Simulation summary

| crystal | symmetry | system | theory | remark | highest Γ-point phonon frequency [cm^-1] | experiment |
|---|---|---|---|---|---|---|
| Ge1 Pb1 Si2 Sn4 | Cm | (001) plane strained biaxially by +3%, remaining dimensions unchanged | PBEsol | without LO-TO splitting | 325 | - |
| La2S2BrI | Pmm2 | - | MACE-MPA-0+D3(BJ) (machine-learned potential) | doubtful: it relaxed to a cell whose proportions differ from the given one's by over 8%; without LO-TO splitting | 261 | - |
| ordered GeS1.5Se0.5 | Pm | (100) plane strained biaxially by +2%, remaining dimensions unchanged | rVV10 | without LO-TO splitting | 329 | - |
| Pb4 S1 Sn1 Te4 | R-3m | (10-10) plane strained biaxially by +2%, remaining dimensions unchanged | PET-OMAD-S (machine-learned potential) | without LO-TO splitting | 176 | - |
| hafnium oxide | Pa-3 | at the lattice parameters of RuO2 | MACE-MPA-0 (machine-learned potential) | without LO-TO splitting | 817 | unstrained HfO2 (P21/c): highest zone-centre phonon = 773 cm⁻¹ (Raman scattering) |
| Mo5 Nb1 Zr2 | C2/m | - | MACE-MPA-0 (machine-learned potential) | without LO-TO splitting | 228 | - |
| IrZnCuGa | F-43m | - | PET-OMAD-S (machine-learned potential) | without LO-TO splitting | 206 | - |
| Au2 Ba4 O1 S7 Sr1 | Cm | (100) plane strained biaxially by +3%, remaining dimensions unchanged | HSE06 | without LO-TO splitting | 502 | - |
| Br6 Rb1 V1 | C2/m | - | r2SCAN | without LO-TO splitting | 241 | - |
| Au1 Cu1 K2 O4 | Amm2 | - | MACE-MPA-0+D3(BJ) (machine-learned potential) | without LO-TO splitting | 614 | - |
| MnCo5Ni2 | I4/mmm | - | PBEsol | without LO-TO splitting | 309 | - |
| Cu3 Hf1 S4 | P-43m | - | PBEsol | without LO-TO splitting | 385 | - |
| Nb8 Ni3 Ru1 | C2/m | ε_biax = -1% in the (001) plane | PET-OMAD-S (machine-learned potential) | without LO-TO splitting | 252 | - |
| HP1-silicon disulfide | - | uniaxial strain ε = +1.6% along [010] | HSE06+D3 | without LO-TO splitting | 616 | unstrained SiS2 (bulk chain structure of edge-sharing tetrahedra, Ibam): highest zone-centre phonon = 630 cm⁻¹ (Raman) |
| Mg2 Pt3 Sc2 | R-3m | - | PET-MAD-S 1.6 (machine-learned potential) | without LO-TO splitting | 297 | - |
| Ba3 Ga4 O9 | R-3m | - | PBEsol | without LO-TO splitting | 679 | - |